Relaxed structures from a DFT study of interstitial Mo in PbSe (Fm-3m)

They can include metastable forms and reference structures, such as a clean host or a free molecule. Learned potentials proposed many of the starting structures, and made any amorphous part.

A periodic cell (MoPb27Se27, charge +4, atomic moments summing to 1.7 μB), relaxed in r2SCAN+rVV10 with forces of up to 0.18 eV/Å left:
55
Lattice="9.2109 0 -9.2109 0 9.2109 -9.2109 9.2109 9.2109 0" pbc="T T T"
Se 9.185 9.196 -15.316
Se 12.276 12.394 -15.341
Se 15.223 15.255 -15.181
Mo 13.781 13.668 -13.844
Se 12.443 15.252 -12.391
Se 9.316 6.112 -12.261
Pb 9.199 9.185 -12.292
Se 12.327 9.165 -12.284
Se 9.229 12.281 -12.258
Se 15.337 12.497 -12.274
Pb 15.372 9.204 -12.239
Se 6.174 9.364 -12.228
Pb 6.405 6.437 -11.993
Pb 12.025 11.991 -12.03
Se 12.311 6.098 -9.27
Se 9.208 3.054 -9.192
Pb 9.185 6.113 -9.213
Se 3.085 9.192 -9.217
Pb 6.104 9.183 -9.202
Se 9.219 9.176 -9.182
Pb 12.24 9.159 -9.247
Pb 9.186 12.233 -9.214
Se 6.14 12.275 -9.17
Se 12.279 12.264 -9.213
Se 9.225 15.303 -9.175
Pb 12.24 15.333 -9.206
Pb 6.124 3.031 -9.143
Se 6.138 6.109 -9.087
Se 15.35 9.205 -9.139
Pb 11.985 6.404 -6.408
Pb 6.375 11.985 -6.377
Pb 9.115 3.019 -6.153
Se 3.017 6.173 -6.172
Pb 2.987 9.156 -6.204
Pb 9.154 9.158 -6.16
Pb 9.195 15.335 -6.159
Se 6.095 3.043 -6.091
Pb 6.09 6.12 -6.12
Se 9.128 6.103 -6.087
Se 6.12 9.168 -6.077
Pb 15.293 9.211 -6.127
Se 12.265 9.301 -6.137
Se 9.186 12.265 -6.123
Pb 12.255 12.282 -6.144
Pb 0.045 3.031 -3.064
Se 3.098 3.04 -3.096
Pb 6.122 3.102 -3.067
Pb 3.069 6.122 -3.096
Se 9.262 9.208 -3.05
Pb 12.273 9.21 -3.105
Pb 9.186 6.147 -3.047
Se 6.21 6.237 -2.987
Pb 3.03 3.014 -0.076
Pb 6.14 6.141 -0.005
Pb 9.175 9.176 -0.012

A periodic cell (MoPb27Se27, charge +2, atomic moments summing to 3.2 μB), relaxed in r2SCAN+rVV10 with forces of up to 0.16 eV/Å left:
55
Lattice="9.2109 0 -9.2109 0 9.2109 -9.2109 9.2109 9.2109 0" pbc="T T T"
Se 12.347 12.343 -15.402
Pb 15.339 18.382 -15.352
Se 9.217 9.188 -15.346
Se 15.28 15.188 -15.268
Mo 13.666 13.869 -13.66
Se 9.305 6.143 -12.285
Pb 9.192 9.195 -12.298
Se 12.306 9.245 -12.291
Se 6.165 9.302 -12.28
Se 9.226 12.291 -12.278
Se 15.407 12.355 -12.335
Se 12.261 15.511 -12.247
Pb 6.367 6.357 -12.043
Pb 12.033 12.044 -12.047
Se 12.298 6.14 -9.295
Se 6.143 12.262 -9.277
Se 9.222 3.065 -9.217
Pb 9.202 6.128 -9.204
Pb 3.052 6.158 -9.194
Se 3.088 9.215 -9.229
Pb 6.137 9.195 -9.202
Se 9.222 9.199 -9.21
Pb 12.28 9.191 -9.212
Se 15.36 9.19 -9.205
Pb 15.378 12.243 -9.208
Pb 9.187 12.27 -9.197
Se 12.286 12.285 -9.228
Pb 6.145 15.333 -9.218
Se 9.219 15.341 -9.211
Pb 9.206 18.402 -9.222
Se 6.147 6.115 -9.126
Pb 12.039 6.34 -6.371
Pb 6.301 12.05 -6.305
Se 6.18 2.964 -6.173
Pb 9.2 3.025 -6.179
Se 3.02 6.178 -6.165
Pb 3.048 9.206 -6.187
Pb 9.186 9.186 -6.156
Se 12.291 9.286 -6.154
Pb 9.215 15.328 -6.153
Pb 3.077 3.089 -6.137
Pb 6.102 6.068 -6.107
Se 9.133 6.112 -6.136
Se 6.146 9.073 -6.138
Se 9.287 12.259 -6.138
Pb 3.068 0.071 -3.087
Pb 0.012 3.065 -3.071
Pb 6.126 3.097 -3.087
Se 3.112 3.151 -3.111
Pb 3.101 6.144 -3.107
Pb 9.188 6.163 -3.058
Pb 6.17 9.216 -3.064
Se 9.243 9.218 -3.073
Se 6.173 6.192 -3.012
Pb 3.063 3.062 -0.022

A periodic cell (MoPb27Se27, charge +6), relaxed in r2SCAN+rVV10 with forces of up to 0.15 eV/Å left:
55
Lattice="9.2109 0 -9.2109 0 9.2109 -9.2109 9.2109 9.2109 0" pbc="T T T"
Pb 15.364 18.416 -15.368
Se 9.207 9.202 -15.348
Se 12.426 12.467 -15.226
Se 15.202 15.216 -15.209
Mo 13.827 13.779 -13.829
Se 15.227 12.481 -12.411
Se 12.456 15.215 -12.44
Se 9.306 6.128 -12.309
Se 12.317 9.108 -12.31
Pb 9.242 9.199 -12.29
Se 6.163 9.313 -12.285
Pb 6.188 12.261 -12.257
Se 9.191 12.314 -12.3
Pb 6.484 6.489 -11.966
Pb 11.983 11.917 -11.994
Se 12.321 6.114 -9.295
Pb 12.283 9.185 -9.251
Se 6.138 12.311 -9.252
Se 9.224 3.079 -9.219
Pb 3.063 6.138 -9.184
Pb 9.227 6.157 -9.222
Se 3.1 9.198 -9.245
Pb 6.156 9.2 -9.204
Se 9.228 9.19 -9.222
Se 15.351 9.204 -9.196
Pb 9.214 12.274 -9.224
Se 12.305 12.298 -9.193
Se 9.23 15.325 -9.217
Pb 9.217 18.403 -9.224
Pb 6.187 3.011 -9.132
Se 6.138 6.121 -9.145
Pb 11.968 6.476 -6.481
Pb 6.45 11.911 -6.457
Se 6.158 3.004 -6.156
Pb 9.122 3.007 -6.189
Pb 0.054 6.148 -6.168
Pb 6.16 6.095 -6.162
Se 3.041 6.181 -6.193
Pb 3.032 9.11 -6.197
Pb 9.197 9.188 -6.163
Se 12.29 9.294 -6.16
Pb 12.253 12.242 -6.195
Se 9.147 6.117 -6.129
Se 6.133 9.093 -6.124
Se 9.251 12.303 -6.136
Se 3.07 3.007 -3.072
Pb 3.075 6.111 -3.078
Pb 9.177 6.153 -3.067
Se 9.246 9.213 -3.094
Pb 12.29 9.202 -3.09
Pb 0.092 3.023 -3.047
Se 6.201 6.202 -3.042
Pb 6.182 9.135 -3.045
Pb 3.038 3.01 -0.102
Pb 6.168 6.151 -0.06

A periodic cell (MoPb27Se27, charge +3, atomic moments summing to 2.5 μB), relaxed in r2SCAN+rVV10:
55
Lattice="9.2109 0 -9.2109 0 9.2109 -9.2109 9.2109 9.2109 0" pbc="T T T"
Pb 15.34 15.354 -18.4
Se 12.187 12.41 -15.427
Pb 18.375 15.332 -15.364
Se 9.185 9.195 -15.309
Se 15.22 15.26 -15.174
Mo 13.791 13.577 -13.819
Se 12.443 15.261 -12.387
Se 9.32 6.132 -12.252
Pb 9.188 9.172 -12.299
Se 12.325 9.18 -12.273
Pb 9.21 15.355 -12.268
Pb 15.368 9.23 -12.242
Se 6.187 9.371 -12.217
Se 9.264 12.273 -12.24
Se 15.437 12.495 -12.175
Pb 6.349 6.391 -12.054
Pb 12.051 11.995 -12.063
Se 12.307 6.111 -9.288
Se 12.281 12.259 -9.251
Pb 6.131 3.048 -9.175
Se 9.216 3.06 -9.184
Pb 9.184 6.115 -9.213
Pb 12.238 9.144 -9.245
Se 3.092 9.19 -9.218
Pb 6.1 9.169 -9.213
Se 9.228 9.193 -9.174
Pb 9.19 12.252 -9.211
Se 9.226 15.329 -9.176
Pb 12.246 15.328 -9.234
Se 6.149 6.127 -9.085
Se 15.362 9.207 -9.133
Se 6.16 12.269 -9.14
Pb 12.031 6.343 -6.366
Pb 6.338 11.996 -6.349
Pb 9.147 3.026 -6.167
Se 2.999 6.185 -6.189
Pb 9.155 9.145 -6.161
Pb 2.976 9.187 -6.213
Se 6.07 3.055 -6.063
Pb 6.076 6.102 -6.112
Se 9.11 6.116 -6.095
Se 6.128 9.179 -6.08
Pb 15.281 9.187 -6.128
Se 12.264 9.312 -6.139
Se 9.151 12.264 -6.122
Pb 12.26 12.274 -6.141
Pb 0.014 3.05 -3.058
Se 3.128 3.056 -3.122
Pb 6.101 3.103 -3.089
Pb 3.078 6.104 -3.11
Pb 12.274 9.186 -3.119
Se 6.224 6.248 -2.97
Se 9.27 9.209 -3.04
Pb 3.018 3.023 -0.042
Pb 9.171 9.172 -0.015

A periodic cell (MoPb27Se27, charge +5, atomic moments summing to 0.9 μB), relaxed in r2SCAN+rVV10 with forces of up to 0.19 eV/Å left:
55
Lattice="9.2109 0 -9.2109 0 9.2109 -9.2109 9.2109 9.2109 0" pbc="T T T"
Se 9.181 9.203 -15.309
Se 12.292 12.505 -15.328
Se 15.176 15.182 -15.171
Mo 13.802 13.628 -13.808
Se 12.454 15.186 -12.426
Se 9.309 6.104 -12.272
Se 12.326 9.14 -12.285
Pb 9.204 9.192 -12.29
Se 9.228 12.286 -12.267
Se 15.337 12.533 -12.271
Se 6.17 9.386 -12.232
Pb 6.425 6.481 -11.975
Pb 12 11.952 -12.008
Se 12.319 6.087 -9.288
Se 9.214 3.052 -9.185
Pb 9.19 6.126 -9.204
Se 3.092 9.196 -9.223
Pb 6.108 9.186 -9.199
Se 9.222 9.176 -9.18
Pb 12.242 9.158 -9.25
Pb 9.191 12.243 -9.21
Se 6.133 12.281 -9.174
Se 12.299 12.27 -9.218
Se 9.226 15.301 -9.175
Pb 12.236 15.344 -9.192
Pb 6.157 3.017 -9.113
Se 6.129 6.097 -9.097
Se 15.344 9.207 -9.139
Pb 11.965 6.453 -6.429
Pb 6.395 11.95 -6.398
Pb 9.093 3.016 -6.171
Se 3 6.204 -6.186
Pb 2.978 9.156 -6.21
Pb 9.151 9.156 -6.156
Pb 12.24 12.281 -6.158
Pb 9.206 15.348 -6.166
Se 6.102 3.013 -6.097
Pb 6.11 6.13 -6.134
Se 9.108 6.093 -6.08
Se 6.118 9.138 -6.076
Pb 15.293 9.195 -6.135
Se 12.268 9.351 -6.138
Se 9.182 12.273 -6.104
Se 3.094 3.015 -3.087
Pb 6.139 3.104 -3.052
Pb 3.059 6.133 -3.078
Se 9.26 9.211 -3.058
Pb 12.267 9.199 -3.108
Pb 0.077 3.022 -3.034
Se 6.209 6.239 -2.989
Pb 9.175 6.157 -3.047
Pb 6.164 9.187 -3.027
Pb 3.012 3.006 -0.099
Pb 6.14 6.153 -0.02
Pb 9.174 9.175 -0.013

A periodic cell (MoPb27Se27, charge +4, atomic moments summing to 1.7 μB), relaxed in r2SCAN+rVV10 with forces of up to 0.27 eV/Å left:
55
Lattice="9.2109 0 -9.2109 0 9.2109 -9.2109 9.2109 9.2109 0" pbc="T T T"
Se 9.215 9.191 -15.366
Pb 12.251 9.214 -15.351
Pb 9.222 12.26 -15.375
Se 15.371 15.328 -15.353
Pb 18.409 15.365 -15.362
Se 12.299 12.327 -15.274
Pb 15.304 12.27 -15.326
Pb 12.299 15.302 -15.322
Pb 15.384 18.378 -15.344
Se 9.231 12.235 -12.361
Se 9.219 6.115 -12.301
Se 6.144 9.176 -12.28
Pb 9.184 9.165 -12.339
Se 12.271 9.182 -12.313
Pb 6.117 12.244 -12.26
Se 15.363 12.219 -12.285
Pb 12.291 12.259 -12.282
Pb 9.195 15.305 -12.282
Se 12.272 15.309 -12.251
Pb 15.339 15.312 -12.281
Pb 3.081 9.135 -12.207
Pb 18.39 12.265 -12.244
Pb 12.505 8.908 -9.454
Pb 8.96 12.538 -9.503
Pb 9.162 6.085 -9.252
Se 9.134 3.107 -9.227
Se 12.252 5.996 -9.176
Se 6.115 6.094 -9.196
Se 3.061 9.088 -9.201
Pb 6.053 9.13 -9.238
Se 15.378 9.175 -9.196
Pb 18.4 9.199 -9.21
Se 9.246 9.328 -9.165
Pb 3.066 12.227 -9.217
Se 6.062 12.211 -9.187
Pb 15.346 12.259 -9.23
Pb 6.104 15.288 -9.213
Pb 12.259 15.301 -9.209
Se 9.197 15.435 -9.216
Se 12.104 12.066 -9.033
Mo 10.6 10.611 -7.529
Se 6.221 3.023 -6.151
Se 12.233 9.333 -6.165
Se 9.278 12.223 -6.201
Pb 6.125 6.098 -6.14
Se 9.218 6.109 -6.141
Se 3.076 6.239 -6.122
Se 6.136 9.18 -6.123
Pb 3.357 3.34 -5.901
Pb 8.904 8.879 -5.854
Se 6.141 6.089 -3.066
Pb 6.116 9.16 -3.059
Se 9.201 9.176 -3.078
Se 3.057 3.004 -2.995
Pb 3.056 6.09 -3.049

A periodic cell (MoPb27Se27, charge +4, atomic moments summing to 1.7 μB), relaxed in r2SCAN+rVV10:
55
Lattice="9.2109 0 -9.2109 0 9.2109 -9.2109 9.2109 9.2109 0" pbc="T T T"
Mo 16.767 16.988 -16.784
Se 9.174 9.041 -15.4
Se 12.315 12.283 -15.371
Se 15.445 15.387 -15.44
Pb 9.28 12.301 -15.3
Pb 12.281 15.346 -15.33
Pb 6.136 6.136 -12.263
Pb 12.28 6.161 -12.268
Se 6.136 9.222 -12.28
Se 12.291 9.222 -12.293
Pb 6.168 12.305 -12.274
Se 9.21 12.302 -12.26
Pb 12.308 12.297 -12.271
Se 15.367 12.286 -12.314
Pb 9.245 15.357 -12.271
Se 12.301 15.39 -12.303
Pb 9.24 3.11 -12.244
Se 9.204 6.183 -12.211
Pb 9.259 9.267 -12.21
Pb 12.277 3.098 -9.2
Se 9.186 3.175 -9.193
Se 6.071 6.071 -9.242
Pb 9.228 6.169 -9.21
Se 12.212 6.174 -9.206
Se 15.392 9.057 -9.184
Se 3.104 9.214 -9.217
Pb 6.15 9.192 -9.19
Se 9.206 9.297 -9.202
Pb 12.236 9.258 -9.228
Se 6.124 12.167 -9.233
Pb 9.223 12.315 -9.182
Se 12.26 12.291 -9.213
Pb 15.34 12.291 -9.233
Pb 12.282 15.346 -9.23
Se 9.04 15.525 -9.044
Se 6.155 3.085 -6.16
Pb 6.184 6.15 -6.162
Se 3.169 6.161 -6.168
Se 6.166 9.208 -6.161
Pb 3.099 3.103 -6.124
Se 9.253 6.068 -6.071
Pb 3.142 9.238 -6.123
Pb 9.226 9.204 -6.118
Se 12.285 9.217 -6.139
Se 9.233 12.166 -6.127
Pb 6.185 12.258 -6.139
Pb 5.882 0.297 -5.861
Pb 0.31 5.866 -5.899
Se 6.165 6.163 -3.157
Se 3.075 3.097 -3.081
Pb 6.148 9.233 -3.11
Se 9.215 9.223 -3.095
Pb 3.074 0.033 -3.049
Pb 5.903 5.851 -0.298
Pb 0.256 0.279 -0.224

A periodic cell (MoPb27Se27, charge +3, atomic moments summing to 2.4 μB), relaxed in r2SCAN+rVV10 with forces of up to 0.17 eV/Å left:
55
Lattice="9.2109 0 -9.2109 0 9.2109 -9.2109 9.2109 9.2109 0" pbc="T T T"
Se 9.195 9.219 -15.35
Se 12.28 12.302 -15.402
Se 15.337 15.317 -15.382
Pb 15.356 18.4 -15.357
Pb 12.004 12.03 -12.569
Pb 6.398 6.383 -12.523
Se 9.243 6.121 -12.28
Pb 3.077 9.224 -12.265
Se 6.13 9.22 -12.287
Pb 9.234 9.194 -12.257
Se 12.268 9.177 -12.286
Se 15.429 12.152 -12.333
Pb 6.125 12.26 -12.273
Se 9.189 12.28 -12.263
Pb 9.209 15.354 -12.268
Se 12.301 15.27 -12.154
Mo 13.938 13.658 -10.966
Se 5.986 5.984 -9.293
Se 12.331 12.468 -9.283
Se 9.275 3.098 -9.217
Pb 9.243 6.191 -9.174
Se 12.218 6.253 -9.16
Se 15.332 9.143 -9.212
Pb 0.027 9.218 -9.193
Pb 6.161 9.223 -9.19
Se 9.195 9.232 -9.218
Pb 12.283 9.259 -9.191
Se 3.064 9.365 -9.213
Se 6.171 12.22 -9.227
Pb 9.207 12.291 -9.204
Pb 6.153 15.332 -9.208
Se 9.116 15.359 -9.214
Pb 6.395 2.849 -8.959
Pb 2.899 6.377 -9.015
Pb 9.208 3.064 -6.169
Pb 12.262 6.183 -6.162
Pb 6.153 12.244 -6.213
Pb 12.255 12.292 -6.156
Se 6.114 3.057 -6.08
Pb 0.015 6.146 -6.146
Pb 6.148 6.139 -6.105
Se 9.191 6.129 -6.131
Pb 3.079 9.199 -6.15
Se 6.117 9.193 -6.142
Pb 9.216 9.21 -6.127
Se 12.271 9.235 -6.136
Se 9.197 12.297 -6.131
Se 3.063 6.147 -6.044
Se 3.103 3.044 -3.103
Pb 3.094 6.116 -3.058
Se 6.144 6.074 -3.082
Pb 6.17 9.117 -3.068
Se 9.202 9.202 -3.067
Pb 9.272 12.246 -3.105
Pb 3.094 3.128 -0.039

A periodic cell (MoPb64Se64, charge +5, atomic moments summing to 0.9 μB), relaxed in r2SCAN+rVV10:
129
Lattice="-12.2813 0 12.2813 0 12.2813 12.2813 -12.2813 12.2813 0" pbc="T T T"
Pb -3.064 3.061 0.007
Pb -6.149 6.133 0.093
Pb -9.203 9.204 0.07
Pb -0.021 3.064 3.049
Se -9.224 9.214 3.036
Se -3.08 3.068 3.071
Pb -9.23 6.127 3.107
Se -6.142 6.132 3.056
Pb -6.136 9.216 3.123
Se -12.29 12.28 3.059
Pb -6.152 0.094 6.136
Se -6.144 3.065 6.135
Pb -12.241 6.128 6.124
Pb -6.129 6.132 6.122
Se -3.052 6.132 6.134
Pb -0.091 6.136 6.133
Pb -15.289 9.203 6.145
Se -12.325 9.211 6.131
Pb -9.245 9.214 6.109
Pb -3.13 9.214 6.125
Pb -6.136 12.231 6.123
Se -15.385 12.261 6.147
Pb -12.318 12.294 6.102
Se -9.227 12.289 6.126
Pb -9.223 15.246 6.127
Pb -15.337 15.327 6.121
Se -12.268 15.367 6.138
Se -9.188 6.151 6.152
Se -6.194 9.195 6.174
Pb -9.214 0.093 9.201
Se -9.218 3.064 9.205
Pb -6.129 3.108 9.225
Pb -15.271 6.135 9.205
Se -12.309 6.132 9.208
Pb -9.235 6.131 9.22
Se -6.171 6.149 9.194
Pb -3.121 6.128 9.214
Se -15.268 9.217 9.221
Pb -12.234 9.215 9.214
Se -9.17 9.194 9.165
Pb -6.121 9.212 9.229
Se -3.038 9.209 9.21
Pb -0.074 9.204 9.193
Pb -9.23 12.231 9.215
Se -18.418 12.335 9.213
Pb -15.295 12.337 9.213
Se -12.269 12.265 9.192
Se -6.137 12.288 9.213
Pb -6.141 15.244 9.213
Pb -12.346 15.284 9.203
Se -9.221 15.286 9.206
Se -15.369 15.361 9.206
Se -12.362 18.407 9.22
Pb -18.118 9.505 9.514
Pb -9.521 18.118 9.497
Pb -6.135 6.128 12.236
Pb -9.227 9.216 12.217
Se -21.486 12.259 12.248
Se -12.282 3.068 12.269
Se -15.377 6.141 12.259
Pb -12.304 6.116 12.29
Se -9.22 6.131 12.29
Pb -15.292 9.208 12.339
Se -12.265 9.202 12.257
Se -6.138 9.212 12.304
Pb -18.418 12.339 12.339
Se -15.358 12.277 12.276
Pb -12.302 12.293 12.284
Se -9.206 12.265 12.258
Pb -6.119 12.292 12.302
Se -3.074 12.278 12.28
Pb -0.008 12.278 12.271
Pb -21.514 15.326 12.293
Pb -15.337 15.332 12.295
Pb -9.22 15.286 12.327
Se -18.428 15.365 12.266
Se -12.279 15.35 12.266
Se -6.15 15.37 12.257
Se -15.376 18.422 12.26
Pb -12.348 18.416 12.333
Se -9.233 18.409 12.337
Pb -15.328 21.506 12.303
Se -12.257 21.482 12.251
Se -18.407 9.221 12.357
Pb -15.341 6.115 15.331
Pb -9.216 6.135 15.252
Pb -12.354 9.21 15.281
Se -9.238 9.221 15.264
Pb -6.163 9.205 15.269
Pb -21.529 12.293 15.315
Pb -15.349 12.292 15.331
Se -12.288 12.279 15.344
Pb -9.232 12.339 15.28
Pb -3.078 12.278 15.345
Pb -18.428 15.287 15.292
Pb -12.31 15.335 15.323
Pb -6.133 15.327 15.328
Se -18.411 18.409 15.291
Pb -15.298 18.416 15.286
Pb -12.317 21.508 15.317
Se -12.267 6.144 15.363
Se -15.379 9.202 15.363
Se -18.439 12.266 15.363
Se -6.159 12.261 15.372
Se -21.493 15.371 15.364
Se -15.364 15.35 15.355
Se -9.214 15.367 15.354
Se -12.268 18.424 15.363
Se -15.386 21.482 15.37
Pb -9.525 9.507 18.108
Pb -18.122 18.118 18.127
Se -12.377 9.218 18.399
Se -15.375 12.265 18.428
Pb -12.352 12.337 18.404
Se -9.226 12.339 18.407
Se -18.424 15.287 18.414
Pb -15.301 15.283 18.416
Se -12.275 15.363 18.416
Pb -9.236 15.389 18.395
Se -15.28 18.408 18.402
Se -21.355 18.51 18.538
Se -18.582 21.396 18.551
Mo -19.958 19.924 19.954
Se -21.343 21.394 21.35
Se -18.568 18.51 21.372
Pb -15.33 12.292 21.515
Se -12.26 12.262 21.472
Pb -12.308 15.328 21.498
Se -15.375 15.364 21.484

A periodic cell (MoPb64Se64, charge +4, atomic moments summing to 1.7 μB), relaxed in r2SCAN+rVV10:
129
Lattice="-12.2813 0 12.2813 0 12.2813 12.2813 -12.2813 12.2813 0" pbc="T T T"
Pb -6.146 6.148 0.076
Pb -9.206 9.206 0.052
Se -9.219 9.215 3.041
Se -3.079 3.069 3.069
Pb -0.015 3.064 3.056
Pb -9.231 6.131 3.111
Se -6.144 6.142 3.069
Pb -6.142 9.222 3.117
Se -12.291 12.279 3.062
Pb -9.234 3.117 6.118
Se -6.15 3.062 6.143
Pb -3.066 3.051 6.118
Pb -12.24 6.131 6.121
Pb -6.133 6.132 6.128
Se -3.074 6.139 6.137
Pb -0.084 6.14 6.135
Se -9.205 6.164 6.147
Pb -15.3 9.207 6.146
Se -12.312 9.215 6.133
Pb -9.24 9.23 6.114
Pb -3.122 9.219 6.134
Pb -6.144 12.235 6.136
Se -15.376 12.267 6.149
Pb -12.311 12.294 6.112
Se -9.223 12.295 6.128
Pb -9.224 15.283 6.129
Se -12.273 15.369 6.138
Pb -6.159 0.073 6.15
Se -6.17 9.202 6.175
Pb -9.2 0.071 9.192
Se -9.208 3.061 9.202
Pb -6.13 3.124 9.221
Pb -15.275 6.148 9.206
Se -12.283 6.141 9.209
Pb -9.222 6.132 9.219
Pb -3.116 6.138 9.22
Se -6.149 6.177 9.202
Se -15.27 9.229 9.226
Pb -12.233 9.221 9.21
Se -9.176 9.201 9.183
Pb -6.115 9.237 9.238
Se -3.033 9.221 9.22
Pb -0.048 9.211 9.202
Pb -9.215 12.234 9.208
Pb -15.291 12.34 9.21
Se -12.26 12.272 9.199
Se -6.132 12.309 9.218
Se -18.403 12.369 9.229
Pb -12.336 15.294 9.202
Se -9.218 15.308 9.213
Pb -6.138 15.296 9.213
Se -15.358 15.37 9.205
Se -12.325 18.413 9.216
Pb -18.148 9.498 9.485
Pb -9.486 18.15 9.484
Pb -6.132 6.139 12.234
Pb -9.217 9.218 12.23
Se -12.282 3.069 12.273
Pb -9.233 3.05 12.286
Se -15.371 6.149 12.261
Pb -12.302 6.119 12.292
Se -9.215 6.138 12.278
Pb -15.295 9.213 12.338
Se -12.264 9.204 12.264
Se -6.131 9.221 12.318
Se -21.484 12.267 12.256
Pb -18.422 12.34 12.34
Se -15.354 12.28 12.278
Pb -12.301 12.29 12.285
Se -9.206 12.27 12.259
Pb -6.123 12.3 12.303
Se -3.069 12.283 12.283
Pb -15.343 15.336 12.29
Pb -9.218 15.289 12.327
Pb -3.071 15.348 12.281
Se -18.428 15.37 12.274
Se -12.281 15.352 12.272
Se -6.147 15.376 12.269
Se -15.363 18.429 12.269
Pb -12.34 18.417 12.331
Se -9.223 18.409 12.323
Pb -15.333 21.512 12.3
Se -12.262 21.485 12.263
Se -18.406 9.229 12.363
Pb -15.342 6.119 15.331
Pb -9.218 6.14 15.269
Pb -12.345 9.209 15.288
Se -9.228 9.222 15.284
Pb -6.151 9.212 15.304
Pb -21.522 12.293 15.322
Pb -15.348 12.291 15.332
Se -12.287 12.278 15.346
Pb -9.225 12.334 15.283
Pb -3.081 12.28 15.348
Pb -18.431 15.295 15.296
Pb -12.306 15.334 15.327
Pb -6.135 15.334 15.334
Se -18.417 18.413 15.307
Pb -15.302 18.417 15.293
Pb -12.306 21.505 15.328
Se -12.267 6.145 15.366
Se -15.369 9.205 15.368
Se -18.434 12.272 15.372
Se -6.156 12.268 15.377
Se -21.495 15.369 15.359
Se -15.361 15.352 15.352
Se -9.215 15.365 15.355
Se -12.275 18.423 15.358
Se -15.371 21.485 15.37
Pb -9.487 9.492 18.147
Pb -18.148 18.149 18.146
Se -12.35 9.222 18.406
Se -15.373 12.271 18.427
Pb -12.35 12.335 18.408
Se -9.234 12.351 18.4
Se -18.419 15.308 18.414
Pb -15.306 15.291 18.415
Se -12.277 15.365 18.419
Se -15.31 18.41 18.41
Se -21.431 18.504 18.482
Se -18.539 21.393 18.55
Mo -19.973 19.881 19.937
Se -18.496 18.53 21.416
Se -21.362 21.391 21.373
Pb -15.328 12.3 21.511
Se -12.256 12.268 21.477
Pb -12.297 15.333 21.499
Se -15.363 15.375 21.485
Pb -12.285 12.279 24.553

A periodic cell (MoPb64Se64, charge +2, atomic moments summing to 3.2 μB), relaxed in r2SCAN+rVV10:
129
Lattice="-12.2813 0 12.2813 0 12.2813 12.2813 -12.2813 12.2813 0" pbc="T T T"
Se -3.068 3.067 3.066
Pb -9.209 6.144 3.121
Se -6.133 6.136 3.056
Pb -3.064 6.126 3.063
Se -9.219 9.221 3.058
Pb -6.151 9.202 3.112
Se -12.284 12.285 3.066
Pb -9.224 12.289 3.062
Se -6.14 3.037 6.138
Pb -9.211 3.105 6.136
Pb -3.065 3.056 6.122
Pb -12.25 6.144 6.135
Pb -6.122 6.131 6.119
Se -3.056 6.136 6.133
Se -9.183 6.171 6.106
Se -12.325 9.216 6.139
Pb -9.226 9.236 6.117
Pb -3.114 9.202 6.149
Pb -6.152 12.245 6.148
Se -15.364 12.272 6.144
Pb -12.298 12.29 6.123
Se -9.216 12.299 6.134
Se -12.276 15.361 6.135
Pb -6.162 0.011 6.159
Pb -15.341 9.195 6.158
Se -6.176 9.188 6.175
Pb -9.206 0.057 9.202
Pb -12.284 3.075 9.213
Se -9.203 3.123 9.2
Pb -6.139 3.106 9.208
Pb -15.308 6.147 9.204
Pb -9.214 6.148 9.211
Pb -3.123 6.145 9.207
Se -12.24 6.156 9.2
Se -6.108 6.171 9.181
Se -15.276 9.227 9.222
Pb -12.25 9.218 9.207
Pb -6.12 9.236 9.223
Se -3.06 9.221 9.218
Se -9.186 9.252 9.183
Pb -9.209 12.231 9.205
Pb -15.32 12.316 9.208
Se -12.267 12.287 9.206
Se -6.137 12.299 9.214
Pb -3.066 12.29 9.222
Se -18.41 12.361 9.22
Pb -12.335 15.302 9.206
Se -15.354 15.368 9.206
Se -9.219 15.383 9.216
Se -12.259 18.419 9.216
Pb -18.215 9.421 9.438
Pb -9.459 18.177 9.456
Pb -6.137 6.145 12.248
Se -9.201 6.156 12.239
Pb -9.21 9.218 12.248
Pb -12.284 0.008 12.281
Pb -15.346 3.07 12.281
Se -12.275 3.081 12.273
Pb -9.216 3.075 12.28
Pb -18.402 6.142 12.286
Se -15.352 6.147 12.267
Pb -12.282 6.138 12.28
Pb -21.492 9.232 12.287
Pb -15.315 9.213 12.328
Se -12.276 9.217 12.275
Se -6.141 9.216 12.325
Se -21.49 12.291 12.27
Pb -18.422 12.32 12.326
Se -15.351 12.284 12.28
Pb -12.292 12.293 12.29
Se -9.208 12.287 12.265
Pb -6.126 12.29 12.295
Se -3.068 12.286 12.283
Pb -15.344 15.344 12.29
Pb -9.209 15.302 12.333
Se -18.421 15.362 12.273
Se -12.278 15.359 12.276
Se -6.138 15.363 12.273
Se -15.352 18.428 12.264
Pb -12.333 18.427 12.331
Se -9.217 18.419 12.258
Pb -15.346 21.508 12.297
Se -12.277 21.501 12.276
Se -18.416 9.222 12.366
Pb -12.284 3.069 15.343
Pb -9.206 6.145 15.308
Pb -12.329 9.213 15.314
Se -9.222 9.227 15.275
Pb -6.159 9.195 15.338
Pb -15.35 12.282 15.348
Se -12.281 12.284 15.349
Pb -9.21 12.315 15.317
Pb -18.421 15.308 15.314
Pb -12.293 15.342 15.341
Pb -6.125 15.337 15.343
Se -21.489 15.364 15.347
Se -18.406 18.412 15.277
Pb -15.319 18.423 15.317
Pb -12.298 21.507 15.344
Se -12.267 6.146 15.351
Se -15.362 9.207 15.361
Se -18.424 12.274 15.36
Se -6.145 12.271 15.363
Se -15.351 15.351 15.35
Se -9.208 15.368 15.351
Se -12.264 18.427 15.351
Se -15.364 21.487 15.363
Pb -15.36 24.552 15.358
Pb -9.438 9.417 18.215
Pb -18.224 18.206 18.221
Pb -12.286 6.141 18.4
Se -12.367 9.22 18.415
Se -15.361 12.275 18.423
Pb -12.329 12.318 18.418
Se -9.221 12.359 18.407
Se -18.414 15.279 18.411
Pb -15.317 15.308 18.418
Pb -21.494 15.353 18.399
Se -12.276 15.361 18.419
Se -21.464 18.448 18.36
Se -15.279 18.412 18.405
Se -18.54 21.387 18.539
Mo -20.06 19.892 20.069
Pb -12.29 9.232 21.489
Se -12.272 12.29 21.488
Pb -18.402 15.352 21.49
Se -15.35 15.365 21.487
Se -18.357 18.444 21.464
Se -21.48 21.576 21.476
